Simulation summary

Within LDA, rhombohedral elemental antimony (shear strain of +3.38% between the [1-100] and [0001] directions) (remark: without LO-TO splitting) is found to have a top zone-centre optical mode of 147 cm^-1. In experiments on unstrained Sb (R-3m), the highest zone-centre phonon is 155.8 cm⁻¹ (single crystal, 7 K, femtosecond pump-probe reflectivity). trigonal Cr6O (P-31m) was studied in PBEsol (remark: without LO-TO splitting), where its top zone-centre optical mode equals 584 cm^-1. Within PBEsol, SiC (Imm2) (at 10 GPa) (remark: without LO-TO splitting) is found to have a top zone-centre optical mode of 980 cm^-1. In experiments on SiC (3C (zinc blende), F-43m) at ambient pressure, the highest zone-centre phonon is 797.5 cm⁻¹ (292 K, FTIR reflectance). Within PBEsol, rhombohedral GaAl3BAs5 (R3m) (-1.5% (0001) biaxial strain) (remark: without LO-TO splitting) is found to have a top zone-centre optical mode of 625 cm^-1. rhombohedral ZrMoS4 (R3m) was studied in r2SCAN+D3(BJ) (remark: without LO-TO splitting), where its top zone-centre optical mode equals 433 cm^-1. Within PBEsol, rhombohedral In7As2Sb5 (R3m) (remark: without LO-TO splitting) is found to have a top zone-centre optical mode of 204 cm^-1. Within r²SCAN, stannite Cu2ZnSiTe4 (-1.2% (100) biaxial strain) (remark: without LO-TO splitting) is found to have a top zone-centre optical mode of 350 cm^-1. tetragonal In2SnPb (I-4m2) was studied in PET-OMAD-S (machine-learned potential) (remark: doubtful: it relaxed to a cell whose proportions differ from the given one's by over 8%; without LO-TO splitting), where its top zone-centre optical mode equals 93 cm^-1. rhombohedral bismuth triselenide (Bi2Se3) (R-3c) (lattice parameters set to Bi2S3 values) was studied in PBEsol (remark: without LO-TO splitting), where its top zone-centre optical mode equals 205 cm^-1. Experimentally, unstrained Bi2Se3 (R-3m) has a highest zone-centre phonon of 174.5 cm⁻¹ (single crystal, Raman scattering). Within PBEsol, trigonal ZrNbMo4 (P-3m1) (lattice parameters set to WNbMo4 values) (remark: without LO-TO splitting) is found to have a top zone-centre optical mode of 292 cm^-1. Within HSE06, rhombohedral Ga3AlBP5 (R3m) (uniaxial strain ∥ [11-20]: -2.25%) (remark: without LO-TO splitting) is found to have a top zone-centre optical mode of 728 cm^-1. Within PET-OMat-S (machine-learned potential), tetragonal SnHg2ZnTe4 (P-4m2) (remark: without LO-TO splitting) is found to have a top zone-centre optical mode of 159 cm^-1. Within PBEsol, triclinic RbB3S5 (P1) (remark: without LO-TO splitting) is found to have a top zone-centre optical mode of 958 cm^-1. beta-gallium monosulfide (shear strain of +1.2% between the [1-100] and [0001] directions) was studied in rVV10 (remark: without LO-TO splitting), where its top zone-centre optical mode equals 343 cm^-1. In the lab, unstrained GaS (β, P63/mmc) shows a highest zone-centre phonon of 360.7 cm⁻¹ (298 K, A1g mode, Raman). monoclinic HgSn2ZnS4 (C2/m) was studied in r²SCAN (remark: without LO-TO splitting), where its top zone-centre optical mode equals 391 cm^-1. Within r²SCAN, half-Heusler HfPtGe (+3.6% axial strain along [001] at fixed cross-section) (remark: without LO-TO splitting) is found to have a top zone-centre optical mode of 172 cm^-1. Within PBEsol+U+D4, hexagonal BaCaOS (P6_3mc) (remark: without LO-TO splitting) is found to have a top zone-centre optical mode of 547 cm^-1. Within r²SCAN, cubic K2CdF6 (Fm-3m) (remark: without LO-TO splitting) is found to have a top zone-centre optical mode of 484 cm^-1. Within HSE06, tetragonal ZrTiAs (I4/mmm) (remark: without LO-TO splitting) is found to have a top zone-centre optical mode of 367 cm^-1. monoclinic Pt3Ni2 (C2/m) (lattice parameters set to Rh3Ni2 values) was studied in r²SCAN (remark: without LO-TO splitting), where its top zone-centre optical mode equals 265 cm^-1. Within PBEsol, monoclinic LaYTl2S4 (P2/m) (+0.8% (001) biaxial strain) (remark: without LO-TO splitting) is found to have a top zone-centre optical mode of 258 cm^-1. gamma-TiCu (shear strain of +3% between the [100] and [001] directions) was studied in PBEsol (remark: without LO-TO splitting), where its top zone-centre optical mode equals 313 cm^-1. Within SevenNet-l3i5 (machine-learned potential), In4Al2AsPSb4 (C2) (at 2 GPa) (remark: without LO-TO splitting) is found to have a top zone-centre optical mode of 367 cm^-1. hexagonal HfTi2 (P6/mmm) (lattice parameters set to HfZr2 values) was studied in PBEsol (remark: without LO-TO splitting), where its top zone-centre optical mode equals 140 cm^-1. rhombohedral CdZn3Se4 (R3m) (-2.4% (11-20) biaxial strain) was studied in HSE06 (remark: without LO-TO splitting), where its top zone-centre optical mode equals 245 cm^-1. tetragonal TaNbCu3Ru3 (P4mm) was studied in r²SCAN (remark: without LO-TO splitting), where its top zone-centre optical mode equals 243 cm^-1. wolframite-type nickel(II) molybdate (uniaxial strain ∥ [100]: +2.4%) was studied in PBEsol (remark: not the ground state; without LO-TO splitting), where its top zone-centre optical mode equals 778 cm^-1. When unstrained NiMoO4 (P2/c) is measured, the highest zone-centre phonon is 852 cm⁻¹ (polycrystal, 295 K, Raman spectroscopy). trigonal LaIn2Ge2 (P-3m1) was studied in PBEsol (remark: without LO-TO splitting), where its top zone-centre optical mode equals 182 cm^-1. Within PET-OMAD-S (machine-learned potential), tetragonal RuPt (P4/mmm) (remark: without LO-TO splitting) is found to have a top zone-centre optical mode of 206 cm^-1. cubic TiOs2Pb (Fm-3m) was studied in r²SCAN (remark: without LO-TO splitting), where its top zone-centre optical mode equals 197 cm^-1. tetragonal Cs2SnCl2I2 (I4/mmm) (+1.6% (100) biaxial strain) was studied in LDA (remark: without LO-TO splitting), where its top zone-centre optical mode equals 126 cm^-1. tetragonal Ca2Mn3As2O2 (I-4m2) was studied in PBEsol (remark: without LO-TO splitting), where its top zone-centre optical mode equals 549 cm^-1.